DFT results

1. SnBr2 in Pmn21: rVV10 volume per atom 33.5 Å^3/atom
2. Mo3S4 in Cm, no. 8: DFT-r2SCAN volume per atom 18.3 Å^3/atom; vs lab value: Mo3S4 (R-3): volume = 18.99 Å³/atom (diffraction)
3. Ni2TlSe2 in I4/mmm, no. 139, spin-paired calculation: r²SCAN+rVV10 volume per atom 19.5 Å^3/atom; vs lab value: Ni2TlSe2 (I4/mmm): volume = 20.04 Å³/atom (diffraction)
4. MnMg2H7 in Fmm2, no. 42: DFT-r2SCAN volume per atom 7.3 Å^3/atom
5. SnMg2SiP4 in I-4, no. 82: r²SCANh volume per atom 22.8 Å^3/atom
6. Cd2GeSiAs4 in I-4, no. 82: r²SCAN+rVV10 volume per atom 24.3 Å^3/atom
7. NaBF4 in Cmcm: DFT-PBE volume per atom 13.9 Å^3/atom; vs lab value: volume = 12.11 Å³/atom (diffraction)
8. VFeK2O5 in C2, no. 5: r²SCAN+U volume per atom 17.5 Å^3/atom